Simulation summary

| Crystal | Symmetry | Theory | Remark | Result | observed |
|---|---|---|---|---|---|
| AuCd₅Pd₂ | Cmmm | WC | doubtful: it includes the strain energy of another functional's geometry | energy of mixing from PdAu3 and PdCd3 in the I4/mmm structure -43.76 meV/atom | - |
| LuPO₄ | P4/nbm | DFT (PBEsol) | - | volume 10 Å³/atom | LuPO4 (I41/amd): volume = 11.45 Å³/atom (diffraction) |